Simulation summary

TaTiCo3Cu in #160, [0001] axis strained uniaxially by +2.4% | r²SCAN | volume 12 Å³/atom
VMnCo4Ga2 in #166, -1.5% equibiaxial strain in (0001) | r²SCAN | volume 11 Å³/atom
C5H4N2O3Se2 in P-1, at 2 GPa | rVV10 | volume 11 Å³/atom
ordered CuIn0.25Ga0.25Al0.5S2 in #38, [100] axis strained uniaxially by +1% | r²SCAN | volume 19 Å³/atom
antimony(III) fluoride in #40 | rev-vdW-DF2 (remark: doubtful: two programs disagree under rev-vdW-DF2) | volume 16 Å³/atom; vs observed: volume 16.76 Å³/atom (diffraction)
AcLaTl2Te3Se in C2/m, +1% biaxial strain in the (001) plane | HSE06 | volume 39 Å³/atom
C2Si3 in Imma | PBEsol | volume 12 Å³/atom
BaSr2MgSb2O in #107 | PBEsol | volume 29 Å³/atom